Q: What does PBEsol give for vacancy-ordered double perovskite Cs2PbCl6?
A: The formation energy from the elements is -1.4 eV/atom.

Task: estimate the PET-OMAD-S (machine-learned potential) result for InAlTe3 in R32.
Answer: volume 29 Å^3/atom

Task: estimate the PBEsol result for Ta3Ru4Al in Cmmm.
Answer: volume 15 Å^3/atom

Task: estimate the PBEsol result for V6GeAs in Pm-3 (remark: without LO-TO splitting).
Answer: highest Γ-point phonon frequency 291 cm-1

Q: What does PBEsol give for ScIn3O6 in Pmn21?
A: The volume is 11 Å^3/atom.

Task: estimate the r²SCAN result for Pd3In in Pm-3m (+0.75% biaxial strain in the (111) plane).
Answer: volume 16 Å^3/atom

Q: What does HSE06 give for Zr6PtAg in Pm-3?
A: The formation energy from the elements is -0.3 eV/atom.

Q: What does PBEsol give for CsLiGeF6 in P312 (+3% biaxial strain in the (0001) plane, other dimensions held)?
A: The energy relative to the unstrained structure is 5.272 meV/atom and the average in-plane stress (σxx + σyy)/2 (tensile > 0) is 1.554 GPa.

Q: What does HSE06 give for LiBeAs in P4/nmm?
A: The theoretical energy band gap is 1.6 eV.

Q: What does r²SCAN give for Cs2SiH6 in Fm-3m?
A: The electron band mass is 0.44 mₑ.

Task: estimate the GLLB-SC result for Cd3HgZn2Te6 in P3m1.
Answer: hole effective mass mh* harmonically averaged over directions 0.155 mₑ

Q: What does HSE06 give for Ni3In2Se2 shandite (-2.25% biaxial strain in the (11-20) plane)?
A: The volume is 17 Å^3/atom.

Q: What does MACE-MPA-0 (machine-learned potential) give for Zr3InB4 in Pmmm?
A: The lowest zone-center optical phonon frequency (negative if imaginary) is 84.88 cm-1.

Q: What does HSE06 give for ScRhNiCd in F-43m?
A: The lowest zone-center optical phonon frequency (negative if imaginary) is 146.8 cm-1.

Task: estimate the SevenNet-l3i5 (machine-learned potential) result for ZrV2 in I4/mmm.
Answer: volume 17 Å^3/atom
Measurements on ZrV2 (Fd-3m) find a volume of 17.15 Å³/atom (diffraction).

Task: estimate the PET-MAD-S 1.6 (machine-learned potential) result for In4Al3N7 in R3m.
Answer: arithmetic mean of the Voigt and Reuss shear moduli 74.41 GPa, E_Hill 193.8 GPa, elastic stiffness c11 276.8 GPa, elastic stiffness c12 105.4 GPa, elastic stiffness c13 88.32 GPa and elastic stiffness c33 357.3 GPa

Q: What does MS2 give for MoN in P63/mmc (+0.75% uniaxial strain along [0001])?
A: The volume is 10 Å^3/atom.
When unstrained MoN (P63mc) is measured, the volume is 10.01 Å³/atom (diffraction).

Q: What does PBEsol give for Cd3PbSe4 in Pmmm?
A: The lowest zone-center optical phonon frequency (negative if imaginary) is 38.75 cm-1.

Task: estimate the HSE12+SOC result for Ti2TaCu3 in P2/m (on the lattice of Ti2TaAl3).
Answer: theoretical energy band gap 0.0 eV

Q: What does LDA give for CaZn3S2Se2 in R3m?
A: The formation energy from the elements is -1.0 eV/atom.

Task: estimate the r2SCAN+SOC result for SrCaSn2Te4 in P2/m.
Answer: volume 34 Å^3/atom

Task: estimate the rVV10 result for CeNI in P4/nmm.
Answer: formation energy from the elements -1.8 eV/atom

Task: estimate the r²SCAN result for Sc2CrAuC in P4/mmm (at 4 GPa).
Answer: lowest zone-center optical phonon frequency (negative if imaginary) 81.84 cm-1

Q: What does PET-OMAD-S (machine-learned potential) give for K2NiF4-type Sr2TiO4 (+0.5% biaxial strain in the (110) plane)?
A: The volume is 13 Å^3/atom.
Experimentally, unstrained Sr2TiO4 (I4/mmm) has a volume of 13.58 Å³/atom (diffraction).

Task: estimate the PBEsol result for ZrTi2Ni3Si3 in P3m1 (+3% biaxial strain in the (0001) plane, other dimensions held) (remark: without LO-TO splitting).
Answer: highest Γ-point phonon frequency 340 cm-1

Q: What does LDA give for KBaSb in F-43m?
A: The theoretical direct band gap is 1.421 eV.

Q: What does PBEsol give for CaBO3 in P1 (remark: doubtful)?
A: The electron band mass is 3.28 mₑ.

Task: estimate the HSE06 result for PtNiSi in P4/nmm.
Answer: volume 13 Å^3/atom

Task: estimate the r2SCAN+SOC result for Ba2SrNa in P4mm.
Answer: density of states N(E) averaged over approximately EF ± 0.2 eV 1.257 states/eV per atom and average Fermi velocity 2.221 10⁵ m/s

Task: estimate the HSE06+D3(BJ) result for TiTeSe2S2 in P-1 (+3.6% biaxial strain in the (100) plane).
Answer: theoretical direct band gap 0.593 eV, energy relative to the unstrained structure 16.38 meV/atom and average in-plane stress (σxx + σyy)/2 (tensile > 0) 2.983 GPa

Task: estimate the r²SCAN result for HfNb3Ru2Zn2 in I4mm (remark: doubtful: the cell and its end members may not have kept one structure).
Answer: mixing energy relative to Hf2RuZn and Nb2RuZn in the P4/mmm structure 41.17 meV/atom

Q: What does r2SCAN+D3(BJ) give for Ti2TaNbRu4 in P4/mmm?
A: The formation energy from the elements is -0.6 eV/atom.